Calculated properties

rev-vdW-DF2 predicts that NS (P2₁/c, #14) (under 1.5 GPa) (remark: without LO-TO splitting) has a maximum zone-center phonon frequency (no LO-TO splitting) of 905 cm⁻¹. HSE03 predicts that fluorite-type CoSi2 (Fm-3m) (remark: without LO-TO splitting) has a maximum zone-center phonon frequency (no LO-TO splitting) of 348 cm⁻¹. DFT (PBEsol) predicts that Hf₂Si₃C₅ (Imm2, #44) (remark: without LO-TO splitting) has a maximum zone-center phonon frequency (no LO-TO splitting) of 905 cm⁻¹. rigid-ion Morse (force field) predicts that ZrGeO4 (I41/a) (-0.75% biaxial strain in the (001) plane) (remark: without LO-TO splitting) has a maximum zone-center phonon frequency (no LO-TO splitting) of 922 cm⁻¹. Measurements on unstrained ZrGeO4 (I41/a) find a highest zone-centre phonon of 802 cm⁻¹ (powder, Raman spectroscopy). BEEF-vdW predicts that Li3Sn (Fm-3m) (at 3 GPa) (remark: doubtful: the result may have an error that comes from the set-up or the analysis; without LO-TO splitting) has a maximum zone-center phonon frequency (no LO-TO splitting) of 475 cm⁻¹. rVV10 predicts that CH4 (I-43m) (at 2 GPa) (remark: without LO-TO splitting) has a maximum zone-center phonon frequency (no LO-TO splitting) of 3094 cm⁻¹. MEAM (force field) predicts that Mn₂Fe₃ (Fmmm, #69) (under 12 GPa) (remark: without LO-TO splitting) has a maximum zone-center phonon frequency (no LO-TO splitting) of 302 cm⁻¹. DFT (r2SCAN) predicts that MAX-phase Zr₂InN (+1.5% biaxial strain in (0001), no Poisson relaxation) (remark: without LO-TO splitting) has a maximum zone-center phonon frequency (no LO-TO splitting) of 481 cm⁻¹. DFT (PBEsol) predicts that CaInAlTe₄ (P4/nbm, #125) (remark: without LO-TO splitting) has a maximum zone-center phonon frequency (no LO-TO splitting) of 321 cm⁻¹. SevenNet-l3i5 (machine-learned potential) predicts that Rb2PdF5 (P4/mmm) (+2.4% biaxial strain in the (100) plane) (remark: without LO-TO splitting) has a maximum zone-center phonon frequency (no LO-TO splitting) of 501 cm⁻¹. DFT (PBEsol) gives LuZr3 (P4/mmm) (remark: without LO-TO splitting) a maximum zone-center phonon frequency (no LO-TO splitting) of 175 cm⁻¹. DFT (r2SCAN) predicts that LiCdIrH6 (F-43m) (remark: without LO-TO splitting) has a maximum zone-center phonon frequency (no LO-TO splitting) of 2172 cm⁻¹. DFT (PBEsol) predicts that ScRuCoP₂ (I4̄m2, #119) (remark: without LO-TO splitting) has a maximum zone-center phonon frequency (no LO-TO splitting) of 521 cm⁻¹. vdW-DF-cx predicts that CuAu-ordered CuAlSe₂ (P4̄m2, #115) (+0.8% [110] uniaxial strain) (remark: doubtful: differences from other cells or methods may come from unequal k-meshes, smearings or other settings; without LO-TO splitting) has a maximum zone-center phonon frequency (no LO-TO splitting) of 372 cm⁻¹. hybrid DFT (HSE06) gives W₂IrPt (P4/mmm, #123) (remark: without LO-TO splitting) a maximum zone-center phonon frequency (no LO-TO splitting) of 197 cm⁻¹. DFT (r2SCAN) gives RbNa₂Sc₃Te₆ (Cm, #8) (remark: without LO-TO splitting) a maximum zone-center phonon frequency (no LO-TO splitting) of 248 cm⁻¹. DFT (PBEsol) gives InRh₂Si (P4/mmm, #123) (remark: without LO-TO splitting) a maximum zone-center phonon frequency (no LO-TO splitting) of 365 cm⁻¹. r2SCAN+D3(BJ)-ATM gives LiNbO2 (P63/mmc) (-3% uniaxial strain along [11-20]) (remark: without LO-TO splitting) a maximum zone-center phonon frequency (no LO-TO splitting) of 736 cm⁻¹. DFT (PBEsol) predicts that AuFeI₄ (I4̄, #82) (remark: not the ground state; without LO-TO splitting) has a maximum zone-center phonon frequency (no LO-TO splitting) of 228 cm⁻¹. DFT (LDA) gives CdAlSbS (R3m, #160) (remark: without LO-TO splitting) a maximum zone-center phonon frequency (no LO-TO splitting) of 410 cm⁻¹. DFT (PBEsol) gives Au₆SnSb (Fm3̄m, #225) (remark: without LO-TO splitting) a maximum zone-center phonon frequency (no LO-TO splitting) of 132 cm⁻¹. vdW-DF-cx gives LiHfPdAl (F-43m) (remark: without LO-TO splitting) a maximum zone-center phonon frequency (no LO-TO splitting) of 427 cm⁻¹. DFT (r2SCAN) predicts that Sr₂SeTe (R3m, #160) (remark: without LO-TO splitting) has a maximum zone-center phonon frequency (no LO-TO splitting) of 158 cm⁻¹. PET-MAD-S 1.6 (machine-learned potential) predicts that KNbO₃ (P4mm, #99) (-4.5% [001] uniaxial strain) (remark: without LO-TO splitting) has a maximum zone-center phonon frequency (no LO-TO splitting) of 468 cm⁻¹. Experimentally, unstrained KNbO3 (orthorhombic perovskite, Amm2) has a highest zone-centre phonon of 601 cm⁻¹ (ceramic, Raman).